DFT results

| Formula | Symmetry | System | Functional | Calculated E<sub>g</sub>^dir [eV] | lab value |
|---|---|---|---|---|---|
| indium monotelluride (InTe) | - | 2D sheet, in the InSe lattice | HSE06@PBE | 2.433 | - |
| orthorhombic perovskite magnesium metagermanate | - | - | GGA-PBEsol | 3.109 | MgGeO3 (Pbca): optical gap 5.68 eV (polycrystal, 295 K, diffuse reflectance) |
| ordered CsPbBr<sub>1.5</sub>Cl<sub>1.5</sub> | R-3m, No. 166 | +2% biaxial strain parallel to (0001), zero out-of-plane strain | GGA-PBEsol | 1.669 | unstrained CsPbBr1.5Cl1.5 (alloy, Pnma): band gap 2.6 eV (diffuse reflectance) |
| wurtzite lithium chloride | - | under an applied pressure of 2 GPa | r²SCAN | 6.877 | LiCl (NaCl structure, Fm-3m) at ambient pressure: band gap 9.4 eV |
| wurtzite zinc(II) oxide | P6<sub>3</sub>mc, No. 186 | - | HSE06@PBE | 2.506 | band gap 3.4 eV |
| tin carbide (SnC) | P6<sub>3</sub>mc, No. 186 | - | HSE06@PBE | 1.595 | - |
| ordered AlTe<sub>0.5</sub>Se<sub>0.5</sub> | P3m1, No. 156 | - | HSE06@PBE | 2.007 | - |
| CsCl-type cesium iodide | - | - | HSE06@PBE | 5.021 | band gap 6.2 eV |
| K<sub>2</sub>PbSnF<sub>6</sub> | P4/mmm, No. 123 | - | mBJ | 3.179 | - |
| GaAl3O6 | R3 | +1.5% biaxial strain in the (0001) plane | GW (G0W0@PBE) | 7.352 | GaAl3O6 (alloy, R-3c): band gap 7.88 eV (film, XPS energy-loss onset) |
| GeSi<sub>2</sub>O<sub>6</sub> | C222, No. 21 | ε<sub>biax</sub> = +1.2% in the (001) plane | HSE06@PBE | 6.595 | - |
| ordered Sc<sub>0.5</sub>In<sub>0.5</sub>N | P4/mmm, No. 123 | - | HSE | 1.761 | - |
| ordered Hf<sub>0.25</sub>Zr<sub>0.25</sub>Ti<sub>0.5</sub>O<sub>2</sub> | C2/m, No. 12 | - | GW (G0W0@PBE) | 3.582 | - |
| NaZnHBr<sub>2</sub> | Pmmm, No. 47 | under an applied pressure of 10 GPa | HSE06@PBE | 3.487 | - |
| ordered Hg<sub>0.5</sub>Zn<sub>0.5</sub>Se<sub>0.5</sub>Te<sub>0.5</sub> | R3m, No. 160 | ε = -3% along [0001], all other strain components zero | PBE0 | 1.118 | - |
| wurtzite aluminum antimonide | P6<sub>3</sub>mc, No. 186 | - | GW (G0W0@PBE) | 1.520 | AlSb (F-43m): smallest direct gap 2.21 eV (298 K) |
| demicheleite-(Cl) (bismuth sulfide chloride) | - | -1.5% [010] uniaxial strain | HSE06@PBE | 2.574 | unstrained BiSCl (Pnma): band gap 1.9 eV (powder) |
| SnZnSSe | P-6m2 | - | DFT-LDA | 0.866 | - |
| ScInAlN<sub>3</sub> | P3m1, No. 156 | - | LAK | 2.454 | - |
| Cs<sub>2</sub>TeSe<sub>2</sub> | Cmc2<sub>1</sub>, No. 36 | +1.6% [010] uniaxial strain | PW91 | 0.880 | - |
| In2GeSnO7 | Cm | - | LAK | 2.657 | - |
| TaNbV2O10 | Amm2 | +3% biaxial strain in the (001) plane | HSE | 3.064 | - |
| LaHfNO<sub>2</sub> | Pmma, No. 51 | under an applied pressure of 3 GPa | GGA-PBEsol | 1.270 | LaHfNO2 (Pnma) at ambient pressure: band gap 3.35 eV |
| w-BN | P63mc | +3% uniaxial strain along [0001] | GW (G0W0@PBE) | 9.626 | BN (hexagonal (layered), P63/mmc): smallest direct gap 6.42 eV (film, 300 K, photocurrent excitation spectroscopy) |